Simulation summary

* Sn3STe2 (P-3m1, no. 164), P-3m1 order with 33% unlike pairs: DFT-LDA volume 28 Å³ per atom
* LiFeC2O6 (R32): PET-OMat-S (machine-learned potential) volume 10 Å³ per atom
* InAlGa2As2Sb2 (Pm): DFT-LDA volume 26 Å³ per atom
* D022 TiAl3, -1.6% uniaxial strain along [110]: PET-OMat-S (machine-learned potential) volume 16 Å³ per atom
* SiGe7 (P-43m, no. 215), +2% biaxial strain in the (110) plane: r2SCAN meta-GGA volume 23 Å³ per atom
* CsCl-type CsAu (Pm-3m), at 1 GPa: DFT (PBEsol) volume 34 Å³ per atom [measured: CsAu (Pm-3m) at ambient pressure: volume 38.71 Å³/atom (diffraction)]
* SrHfCu8Ge2 (Cmmm, no. 65), -0.8% biaxial strain in the (010) plane: PET-OMAD-S (machine-learned potential) volume 14 Å³ per atom
* BaZrPb2O7 (Imma, no. 74): SevenNet-l3i5 (machine-learned potential) volume 15 Å³ per atom
* Mo3Cr3Sn2 (R32, no. 155): PET-OMat-S (machine-learned potential) volume 15 Å³ per atom
* GeSi9C4 (Cm), +1% biaxial strain in the (100) plane: GFN1-xTB (tight binding) volume 16 Å³ per atom
* RuW2NbO8 (Cmmm, no. 65), at 12 GPa: r2SCAN meta-GGA volume 11 Å³ per atom
* HfTi3Si4 (Pm, no. 6), Pm order with 30% unlike pairs: PET-OMat-S (machine-learned potential) volume 16 Å³ per atom